Calculated properties

Task: estimate the GGA-PBEsol result for the (001) C54 titanium disilicide surface (4.2 Å thick film).
Answer: electronic DOS in a window of about ±0.2 eV centered on the Fermi energy 0.779 states/eV per atom

Q: What does GGA-PBE give for the (110) surface of chalcopyrite ZnSiP2 (I-42d) (13.4 Å film)?
A: The surface energy σ is 0.8 J m-2.

Task: estimate the GGA-PBE result for rhombohedral ScGaO₃ (R3̄).
Answer: volume per atom 11 A^3/atom

Task: estimate the PBE+D3(BJ) result for shcherbinaite (vanadia).
Answer: lattice parameter a 3.545 Å, cell length b 11.60 Å and c lattice constant 4.404 Å
In the lab, it shows a = 3.571, b = 11.544, c = 4.383 Å (diffraction, on the paper's own axes).